Simulation summary

tetragonal MnSiY [#129] / r²SCAN / calculated energy band gap: 0.00 eV
MoO3-II / LDA / calculated energy band gap: 1.48 eV [experimental value: MoO3 (orthorhombic alpha-MoO3, Pnma): band gap 3.2 eV]